Crystal & Space group & observed & Functional & Remark & Result \\
\hline
NaSnAs & P6$_{3}$mc, #186 & - & the RPA on formation and cohesion (on PBEsol's orbitals) & from white Sn & ΔE$_{f}$^RPA -0.40 eV per atom \\
orthorhombic ZnSiN2 & Pna21 & - & the RPA on formation and cohesion (on PBEsol's orbitals) & - & ΔE$_{f}$^RPA -0.88 eV per atom; atomisation energy per atom within the random phase approximation (RPA) 4.64 eV per atom \\
olivine-type LiScSiO$_{4}$ & - & - & the RPA on formation and cohesion (on PBEsol's orbitals) & - & ΔE$_{f}$^RPA -3.21 eV per atom; atomisation energy per atom within the random phase approximation (RPA) 5.93 eV per atom \\
BaSn & Cmcm, #63 & - & the RPA on formation and cohesion (on PBEsol's orbitals) & from white Sn & ΔE$_{f}$^RPA -0.82 eV per atom \\
NbNiB & Pnma, #62 & - & the RPA on formation and cohesion (on PBEsol's orbitals) & - & ΔE$_{f}$^RPA -0.60 eV per atom \\
LiZnN & F$\bar{4}$3m, #216 & formation enthalpy = -137 kJ/mol (powder, high-temperature oxide melt drop solution calorimetry) & the RPA on formation and cohesion (on PBEsol's orbitals) & - & ΔE$_{f}$^RPA -0.36 eV per atom; atomisation energy per atom within the random phase approximation (RPA) 2.81 eV per atom \\
antifluorite Ca$_{2}$Sn & - & - & the RPA on formation and cohesion (on PBEsol's orbitals) & from white Sn & ΔE$_{f}$^RPA -0.69 eV per atom \\
LaPtCd$_{2}$ & Cmcm, #63 & - & the RPA on formation and cohesion (on PBEsol's orbitals) & - & ΔE$_{f}$^RPA -0.67 eV per atom \\
SrMgVN$_{3}$ & P2$_{1}$, #4 & - & the RPA on formation and cohesion (on PBEsol's orbitals) & - & ΔE$_{f}$^RPA -1.02 eV per atom; atomisation energy per atom within the random phase approximation (RPA) 4.75 eV per atom \\
YHg & Pm$\bar{3}$m, #221 & - & the RPA on formation and cohesion (on PBEsol's orbitals) & - & ΔE$_{f}$^RPA -0.63 eV per atom; atomisation energy per atom within the random phase approximation (RPA) 2.81 eV per atom \\
Zr$_{4}$PtSi$_{4}$ & C2/m, #12 & - & the RPA on formation and cohesion (on PBEsol's orbitals) & from hcp Zr & ΔE$_{f}$^RPA -1.02 eV per atom \\
ε-TiH2 & I4/mmm & formation enthalpy = -144.3 kJ/mol (298.15 K); TiH2 (phase not stated): cohesive energy = 3.59 eV per atom & the RPA on formation and cohesion (on PBE's orbitals) & - & ΔE$_{f}$^RPA -0.45 eV per atom; atomisation energy per atom within the random phase approximation (RPA) 3.49 eV per atom \\
Y2SbAs & P63/mmc & - & the RPA on formation and cohesion (on PBEsol's orbitals) & - & ΔE$_{f}$^RPA -1.48 eV per atom; atomisation energy per atom within the random phase approximation (RPA) 4.88 eV per atom \\
Li$_{2}$ZnGe & F$\bar{4}$3m, #216 & - & the RPA on formation and cohesion (on PBEsol's orbitals) & - & ΔE$_{f}$^RPA -0.35 eV per atom; atomisation energy per atom within the random phase approximation (RPA) 2.27 eV per atom \\
rock salt LaP & Fm$\bar{3}$m, #225 & formation enthalpy = -72.2 kcal/mol (NaCl type) & the RPA on formation and cohesion (on PBE's orbitals) & - & ΔE$_{f}$^RPA -1.69 eV per atom \\
orthorhombic MgSiN2 & Pna21 & - & the RPA on formation and cohesion (on PBEsol's orbitals) & - & ΔE$_{f}$^RPA -1.28 eV per atom; atomisation energy per atom within the random phase approximation (RPA) 5.12 eV per atom \\